Computed values

Crystal  Symmetry  Theory  Computed band gap [eV]  expt.
triclinic WNb11Ga3MnO36  P1  HSE  3.11  -
Cs3Ga2(NH3)(NH2)F8  P1  HSE  4.72  -
defect chalcopyrite Ga2CdSe4  I-4  HSE  2.44  band gap = 2.47 eV (powder, 295 K, diffuse reflectance)
monoclinic GdNaI4  P2/c  HSE  3.98  -
rhombohedral RhIn9Te8  R-3  HSE  0.00  -
monoclinic BiNaS2  C2/c  r²SCAN  1.14  BiNaS2 (alloy, Fm-3m): band gap = 1.4 eV (nanostructure, optical absorption)
tetragonal MnNiF8  I-4  HSE  2.76  -
orthorhombic NbZr2C3  Fddd  r²SCAN  0.00  -